According to LDA, a neutral vacant tungsten site (next to 6 Se) in ordered WSe1.5Te0.5 (P3m1, trigonal) (supercell size: 24 atoms, reference: pure elements) (remark: doubtful: it includes the strain energy of another functional's geometry) has a ΔE_f of 4.80 eV. At the LDA level, a 2D sheet of ReS4W (Cm, monoclinic) (number of layers: 2) shows a work function of 4.52 eV. Experimentally, GeSe (Pnma) has a band gap of 1.26 eV (nanostructure, 4 layers, diffuse reflectance). According to GLLB-SC, a 2D sheet of alpha-germanium(II) selenide (Pnma, orthorhombic) (number of layers: 2) has a theoretical energy band gap of 1.92 eV. According to PET-MAD-S 1.6+D3(BJ) (machine-learned potential), the ordered Ga0.4Al0.6As (100) surface (I-4m2, tetragonal) (4.1 Å thick film) has a surface formation energy of 0.76 J/m².